RuSi (P2_13), on the lattice of NiSi; PBE; calculated band-gap energy: 0.23 eV [measured: unstrained RuSi (P213): band gap = 0.26 eV (electrical transport)]
TiPtSi (Pnma); PET-OMAD-S (machine-learned potential); formation energy from the elements: -1.07 eV/atom
AuAg3Sn4 (P2/m); PBEsol; mean atomic volume: 22.4 Å³/atom
Sc2InN3 (C2/m); LDA (remark: doubtful: it includes the strain energy of another functional's geometry); formation energy from the elements: -1.57 eV/atom
Cd4ZnO5 (R-3m); PBEsol; calculated band-gap energy: 0.00 eV [measured: Cd0.8Zn0.2O (alloy, Fm-3m): optical gap = 2.52 eV (film, Optical gap)]
cubic GaP; PBEsol+D3(BJ); electron effective mass: 0.29 m_0 [measured: electron mass = 0.25 m_e (n-type, cyclotron mass, B along [100], pulsed-field cyclotron resonance)]
Li2CoMnF7 (C2/m); PBE+U; magnetic moment: 0.27 Bohr magnetons per atom
alpha-PbO2-type SiO2; PBEsol; electron effective mass: 0.41 m_0 [measured: SiO2 (amorphous): electron mass = 0.5 m_e (film, tunnelling effective mass, thermally grown thin oxide, Fowler-Nordheim tunnelling)]
SiGeN2O (P21), -1% biaxial strain in the (100) plane; PBE; electron effective mass: 0.43 m_0
cubic perovskite CaSnO3 (Pm-3m); rigid-ion Morse (force field); mean atomic volume: 12.9 Å³/atom [measured: volume = 12.28 Å³/atom (diffraction)]
VReS2Te2 (P-6m2); PBE+D3(BJ); formation energy from the elements: -0.44 eV/atom
Ta2Ru2Ni3Si8 (R3m); MACE-MPA-0 (machine-learned potential); bulk modulus B0: 166 GPa
K2ZrO3 (Pnma); PBEsol; directionally averaged hole effective mass (harmonic mean): 2.320 m_0
LaTaO4 (P2/c), on the lattice of YTaO4; HSE06@PBE; calculated minimum direct band gap: 6.153 eV
SiGe7 (P3m1), -3% uniaxial strain along [0001]; PBEsol; calculated band-gap energy: 0.00 eV
In2Ga2AlP5 (R3m), -1.2% biaxial strain in the (0001) plane; PBEsol; mean atomic volume: 21.9 Å³/atom
BiSmCuO4 (I4mm); PBE; magnetic moment: 0.69 Bohr magnetons per atom
Zn3SSeTe (P3m1); Stillinger-Weber (force field); lowest zone-center optical phonon frequency (negative if imaginary): 36.77 cm-1
δ-AuSn (P63/mmc), +3% biaxial strain in the (10-10) plane; r2SCAN; cell parameter along the c axis: 5.768 Å; density: 11.16 g/cm^3; average nearest-neighbor distance ⟨dNN⟩: 2.878 Å; minimum first-shell coordination distance d_min of Sn: 2.878 Å; distance from tin to the furthest atom in its first coordination sphere: 2.900 Å; lattice strain Δd/d0 of the (10-10) planes: -3.966 % [measured: unstrained AuSn (NiAs (B8) type, P63/mmc): a = 4.323, c = 5.523 Å (powder, X-ray diffraction); unstrained AuSn (NiAs type, P63/mmc): density = 11.6 g/cm³]
cristobalite-type BAsO4 (I-4); GW (G0W0 from PBE); calculated minimum direct band gap: 7.525 eV
KNa2Cl3 (Immm); LDA (remark: without LO-TO splitting); ω_max(Γ): 240 cm-1
YSc2InN4 (P2/m), +3% shear strain between [100] and [010]; HSE06; calculated band-gap energy: 1.82 eV
HfZr3Se8 (C2/m); PBE; mean atomic volume: 22.4 Å³/atom
B3 ZnO; PET-OMAD-S+D3(BJ) (machine-learned potential); bulk modulus B0: 149 GPa [measured: ZnO (wurtzite, P63mc): bulk modulus = 143.58 GPa (single crystal, 293 K, adiabatic, Hill average, ultrasonic pulse)]
Pt4GeSi3 (Pm), +1.6% uniaxial strain along [010]; PBE; distance from platinum to the furthest atom in its first coordination sphere: 3.038 Å; average Poisson strain: -0.598 %
Sr2CoWS6 (Fm-3m); PET-OMat-S (machine-learned potential); formation energy from the elements: -0.86 eV/atom
SrTi2SnO6 (P4/mmm); MACE-MPA-0 (machine-learned potential); lowest zone-center optical phonon frequency (negative if imaginary): -173.4 cm-1
MgZn2O3 (C2/m), C2/m order with 44% unlike pairs; MACE-MPA-0 (machine-learned potential); total energy minus that of the C2/m configuration in which 50% of pairs are unlike: 3.229 meV per atom
Al2PAs (F-43m); PET-OMAD-S (machine-learned potential); formation energy from the elements: -0.49 eV/atom
Li2GeTeO6 (R3); LAK; electron effective mass: 0.52 m_0
KNO3 phase IV (Pnma), +1% biaxial strain in the (001) plane; HSE06@PBE; calculated minimum direct band gap: 5.018 eV
InAsSTe2, ultrathin sheet, on the lattice of InSbSTe2; PBE; average nearest-neighbor distance ⟨dNN⟩: 2.807 Å; thickness d from the bottommost to the topmost atom: 6.427 Å; average nearest-neighbor distance at the 3-coordinate As site: 2.643 Å